First-principles data

ZnMnS2 (space group No. 8) by PBEsol → lattice constant a 6.482 angstrom, cell parameter along the b axis 3.812 angstrom, lattice constant c 6.330 angstrom, ρ 3.916 g/cc, ⟨d_NN⟩ 2.309 angstrom, β angle of the conventional unit cell 90.66 °
BN (space group No. 187), +3% isotropic strain within the (0001) plane by r2SCAN+rVV10 (remark: without LO-TO splitting) → highest optical phonon frequency at Γ 1208 cm^-1; vs measured: unstrained BN (hexagonal, AA' stacking, P63/mmc): highest zone-centre phonon = 1366 cm⁻¹ (Raman spectroscopy)